Calculated properties

According to r2SCAN+rVV10, a two-dimensional (2D) nanosheet of tungsten dichloride dioxide (space group Cc) (1 layer) (remark: doubtful) has a harmonic mean of the directional hole effective masses of 1.576 m_e.
According to HSE06, a neutral Sr vacancy in SrB2MnO6 (space group R-3) (40-atom cell) has a calculated max. energy gap near EF of 2.683 eV, a calculated energy gap between occupied and unoccupied states of 0.219 eV, a total spin magnetic moment of the cell of 10 μB and a largest on-site spin moment of 3.065 μB.
At the r2SCAN+D3(BJ)+SOC level, K2Cu4Nb2TeSe7 (space group P1) (middle pair) (remark: doubtful: it includes the strain energy of another functional's geometry) shows a defect–defect interaction energy (negative if attractive) of -0.038 eV.
According to LDA, the (010) surface plane of YTaIr2Sb2 (space group Pmn2_1) (9.0 Å film) has an ionization potential of 3.29 eV.
According to MS1, a lead-on-aluminum substitution (Pb_Al) in In3AlAsSb3 (space group Amm2) (1 in 4) (remark: doubtful: it includes the strain energy of another functional's geometry) has a ΔE_sub of 1.17 eV.
Experimentally, CeCu2In (Fm-3m) has an ordered moment of 0.4 μB (single crystal, for Ce, neutron scattering). According to v2-sregTM, Heusler CeCu2In (remark: doubtful) has a largest on-site spin moment of 0.659 μB.
When Al0.25Ga0.75N (alloy) is measured, the optical gap is 4.2 eV (film, nanostructure, 10 K, approximate absorption edge, waveguide layer in GaN quantum dot heterostructure, photoluminescence excitation). At the HSE06 level, the (11-20) surface plane of Ga3AlN4 (space group R3m) (7.9 Å film) shows a calculated energy band gap of 2.91 eV.
According to r2SCAN, a barium-on-strontium substitution (Ba_Sr) in SrGaSi (space group I4_1md) (1 in 10) has an average DOS within approximately ±0.4 eV of the Fermi level of 0.402 states/eV per atom.
According to rVV10+U, a phosphorus-on-oxygen substitution (P_O) (site 1 of 2) in Na5PuO6 (space group C2/m) (1 in 18) has a total spin magnetic moment of the cell of 4 μB and a largest on-site spin moment of 1.645 μB.
According to LDA, Sr2Zn3O5 (space group Immm) has a calculated direct gap Eg,dir of 1.460 eV.
According to r2SCAN+SOC, the (100) surface of ZrInTe (space group I4/mmm) (4.0 Å film) has a work function φ of 4.25 eV.
At the PBEsol level, a neutral B interstitial in Mo5Cr3N8 (space group Pmm2) (32-atom cell, from the pure elements) (remark: doubtful: the cells may be in different spin or electronic states, so their differences needn't come from the stated change) shows a formation energy of 3.82 eV.
At the r2SCAN+SOC level, ScZrPtPd (space group F-43m) shows an average DOS within approximately ±0.2 eV of the Fermi level of 0.800 states/eV per atom and an average Fermi velocity of 4.260 10⁵ m/s.
According to PBEsol, the (110) surface plane of Ti2MoAu (space group P4/mmm) (11.3 Å film) has a surface formation energy of 2.12 J/m².
According to PBEsol, Fe6NiPtN2 (space group Fm-3m) has an enthalpy of formation of -0.17 eV atom⁻¹.
According to SOGGA, a neutral titanium vacancy defect (Vac_Ti) in TiMoMn4 (space group F-43m) (24-atom cell, from the pure elements) has a formation energy of 4.13 eV.